| compound | symmetry | experiment | theory | average volume per atom [Å3/atom] |
|---|---|---|---|---|
| MoLuO4 | P2/c | - | r2SCANh | 11.6 |
| calcite-type nickel carbonate | - | volume = 9.05 Å³/atom (diffraction) | B3LYP | 9.3 |